According to r2SCAN, Ge3As4 (space group I-43d) has a mass density of 5.298 g/cc, a ⟨dNN⟩ of 2.474 angstrom, an a of 8.658 angstrom and a smallest separation between any germanium atom and another atom of 2.474 angstrom.
At the PBE level, Zn3GeSSe2Te (space group No. 6) shows a mean Ge-site bond distance (CN = 4) of 2.731 angstrom.
According to PBE+D3(BJ), ordered HfS0.5Se1.5 (space group No. 156) has a calculated energy band gap of 0.28 eV. In the lab, HfS0.5Se1.5 (alloy, P-3m1) shows a band gap of 1.35 eV (300 K, optical absorption edge).
According to vdW-DF-C09, VWC2 (space group No. 25) (biaxial ε∥ = -0.75%, (100) plane) has a density of states within about 0.2 eV of the Fermi energy of 0.708 states/eV per atom, a Fermi-surface average of vF of 3.121 10⁵ m/s, a strain energy per atom of 2.296 meV/atom and an average in-plane stress (σxx + σyy)/2 (tensile > 0) of -5.461 GPa.
According to r2SCAN, ordered In0.5Al0.5P0.5Sb0.5 (space group No. 160) (P = 3 GPa) has an elastic tensor component C33 of 134.4 GPa, an elastic tensor component C44 of 27.76 GPa, a ν (Hill average) of 0.305, a polycrystalline P-wave velocity of 5.017 km/s, a shear sound speed (polycrystalline) of 2.656 km/s and a Debye temperature derived from elastic moduli of 297.3 K.
At the PBEsol level, ordered TlCl0.5Br0.5 (space group No. 123) shows a directionally averaged hole effective mass (harmonic mean) of 0.339 m_e, a shear modulus (VRH average) of 7.47 GPa, a Young's modulus E in the Hill approximation of 20.15 GPa, an elastic tensor component C11 of 32.38 GPa and an elastic tensor component C12 of 25.97 GPa.
According to PBE+D3(BJ), TiWSSe3 (space group No. 156) has an E_form of -0.85 eV atom⁻¹.
According to LDA, Ag3SBr (space group R3) has an E_form of -0.21 eV atom⁻¹.
At the MACE-MPA-0 (machine-learned potential) level, SnTiPb2O6 (space group No. 25) shows a volume of 13.7 Å³ per atom.
At the PBE+U level, Fe4Cr3LuO12 (space group No. 12) shows a volume of 10.6 Å³ per atom.
According to PBE+D3(BJ), alpha-PtO2 (space group P-3m1) (+2.4% biaxial strain in the (0001) plane) has a (0001) out-of-plane strain of -2.855 %.
According to PBEsol, In2BiYO6 (space group No. 164) has an a of 3.671 angstrom, a lattice parameter c of 12.51 angstrom, a mass density of 7.093 g/cc, a ⟨dNN⟩ of 2.158 angstrom, a shortest center-to-vertex distance in the In coordination polyhedron of 2.097 angstrom and a longest center-to-vertex distance in the In coordination polyhedron of 2.123 angstrom.
At the PET-OMAD-S (machine-learned potential) level, ReCrO6 (space group No. 99) shows a shear modulus (VRH average) of 72.58 GPa, a Young's modulus E in the Hill approximation of 180.2 GPa, an elastic tensor component C11 of 336.0 GPa, an elastic tensor component C12 of 157.4 GPa, an elastic tensor component C13 of 81.63 GPa and an elastic tensor component C33 of 78.10 GPa.
According to HSEsol, lead metastannate (PbSnO3) (space group No. 99) (in the PbTiO3 lattice) has a calculated energy band gap of 3.28 eV. When unstrained PbSnO3 (Fd-3m) is measured, the band gap is 2.8 eV (powder, UV-vis diffuse reflectance).
According to LDA, Al8P3As5 (space group Pm) (-2.4% uniaxial strain along [001]) has a calculated energy band gap of 1.08 eV.
According to LDA, ordered CsZnSbSe0.5S2.5 (space group No. 8) has a mean Zn-site bond distance (CN = 4) of 2.363 angstrom.